DFT results

In₅AlAs₂Sb₄ [P3m1, trigonal], (0001) biaxial strain, ε = -1%; SCAN+rVV10; calculated VBM–CBM gap 0.00 eV
NaCl-type barium oxide, pressure: 0.5 GPa; LC-ωPBE; calculated VBM–CBM gap 8.46 eV [lab value: BaO (Fm-3m) at ambient pressure: band gap = 4.2 eV (single crystal)]
ilmenite-type magnesium titanate; DSH; calculated VBM–CBM gap 6.53 eV [lab value: band gap = 3.7 eV (298 K)]
AgCuTlInS₄ [I4̄, tetragonal], in the unit cell of AgCuTlInSe₄; HSE06; calculated VBM–CBM gap 0.40 eV
ordered Sc₀.₇₅Al₀.₂₅N [Pm3̄m, cubic], pressure: 15 GPa; SOGGA11; calculated VBM–CBM gap 0.45 eV
MgCrO₄ (magnesium chromate) [Cmcm, orthorhombic]; evGW0@r2SCAN; calculated VBM–CBM gap 5.37 eV
Ba2CuO2F [R-3m], -1% biaxial strain in the (0001) plane; RS-DDH; calculated VBM–CBM gap 4.92 eV
La2Cr2O3Te2 [I4/mmm]; r²SCAN (remark: not the ground state); calculated VBM–CBM gap 0.00 eV
α-PbO2-type titanium dioxide, +2.4% [010] uniaxial strain, lateral dimensions fixed; GFN1-xTB (tight binding); calculated VBM–CBM gap 2.07 eV [lab value: TiO2 (Pbcn): band gap = 3.18 eV (powder, nanostructure, valence-loss EELS and UV-VIS diffuse reflectance)]
LaYCu2O4 [P-6m2], 2 + 2 superlattice; DD-RSH-CAM; calculated VBM–CBM gap 4.80 eV
Li₄BaSb₂ [R3̄m, rhombohedral]; GW (G0W0 from PBEsol); calculated VBM–CBM gap 1.11 eV
LaHf₂CoIr [Cmcm, orthorhombic]; HSE06; calculated VBM–CBM gap 0.00 eV
Fe₂Se₃ (iron(III) selenide) [R3̄c, rhombohedral]; HSE06 (remark: doubtful); calculated VBM–CBM gap 0.42 eV
IrPdCuAl [F4̄3m, cubic]; HSE06; calculated VBM–CBM gap 0.00 eV
Sb₂Se₂Te [R3m, rhombohedral], uniaxial [0001] strain of -3%; rSCAN; calculated VBM–CBM gap 0.39 eV
B2 cobalt aluminide [Pm3̄m, cubic], +4.5% [001]/[110] shear strain; AM05; calculated VBM–CBM gap 0.00 eV [lab value: unstrained CoAl (Pm-3m): band gap = 0 eV (metallic, no gap)]